Simulation summary

As measured, LuFeO3 (Pnma) has a = 5.215, b = 5.554, c = 7.564 Å (orthorhombic perovskite, Pbnm setting, powder XRD, on the paper's own axes). According to rVV10, LuFeO3 orthoferrite has a length of lattice vector a of 5.644 Å, a unit-cell parameter b of 7.624 Å and a unit-cell edge length c of 5.238 Å.
When EuSe2 (I4/mcm) is measured, the saturation moment per atom is 2.333 μB (tetragonal, single crystal, in a saturating field, 2 K, isothermal magnetisation). According to revPBE+D3, EuSe2 (I4/mcm, tetragonal) (remark: in its own antiferromagnetic order) has a total magnetic moment per atom of 0.00 μ_B/atom.
Experimentally, PbCrO4 (P21/c) has a formation enthalpy of -930.9 kJ/mol (298.15 K). According to PBE0, crocoite (PbCrO4) has a ΔH_f of -1.44 eV/atom.
Measurements on Mg2Si (Fm-3m) find a bulk modulus of 55 GPa (Voigt average from measured stiffnesses). According to PET-OMat, Reuss's bound at 300 K, on a structure that the potential relaxed and DFT didn't, antifluorite Mg2Si has a K_0 of 52 GPa.
In experiments on AlSb (F-43m), the smallest direct gap is 2.38 eV (sphalerite). According to CAM-B3LYP, zinc-blende AlSb (on the r2SCAN+rVV10 structure) has a theoretical minimum vertical gap between the valence and conduction bands of 4.69 eV.
In experiments on Ba3NiTa2O9 (P-3m1), a = 5.755, c = 7.075 Å (diffraction). At the r2SCAN+D3 level, Ba3NiTa2O9 (P-3m1, trigonal) shows a length of lattice vector a of 5.740 Å and a unit-cell edge length c of 7.062 Å.
According to AM05, fcc Cs has a length of lattice vector a of 7.785 Å.
When Cs2HgSe2 (Pbam) is measured, a = 8.185, b = 10.33, c = 4.711 Å (single crystal, 100 K, single-crystal X-ray diffraction, on the paper's own axes). According to vdW-DF-cx, Cs2HgSe2 (Pbam, orthorhombic) has a length of lattice vector a of 8.210 Å, a unit-cell parameter b of 10.253 Å and a unit-cell edge length c of 4.724 Å.
As measured, HfAu2 (I4/mmm) has a = 3.52 Å (MoSi2 type). According to PBE0, HfAu2 (I4/mmm, tetragonal) has a length of lattice vector a of 3.555 Å and a unit-cell edge length c of 8.717 Å.
At the rVV10 level, B6O (R-3m, rhombohedral) shows a ΔH_f of -0.74 eV/atom.
When Ni2Si (Pnma) is measured, the Young's modulus is 160.88 GPa. At the r2SCAN0 level, delta-Ni2Si shows an isotropic modulus of rigidity of 86.9 GPa, a tensile modulus (isotropic) of 230 GPa, a ν (polycrystalline) of 0.325, a c11 of 220 GPa, a c12 of 192 GPa and a c13 of 164 GPa.
Experimentally, Na3AlF6 (P21/c) has a static permittivity of 8.13 (cryolite). According to r2SCAN meta-GGA, cryolite (Na3AlF6) has a static dielectric constant κ of 6.1.
According to DFT-LDA, L12 TiRh3 has a ΔH_f of -0.65 eV/atom.
In the lab, BaSnO3 (Pm-3m) shows a volume of 13.87 Å³/atom (diffraction). According to r2SCAN meta-GGA, perovskite BaSnO3 has a mean atomic volume of 14.1 A^3/atom.
According to r2SCANh, tetragonal BaWO4 has an isotropic modulus of rigidity of 26.8 GPa, a tensile modulus (isotropic) of 70.4 GPa, a ν (polycrystalline) of 0.315, a c11 of 100 GPa, a c12 of 57.3 GPa and a c13 of 43.6 GPa.
Experiment gives HoN (Fm-3m) a formation enthalpy of -356 kJ/mol (rock salt). According to LAK, NaCl-type HoN has a ΔH_f of -1.86 eV/atom.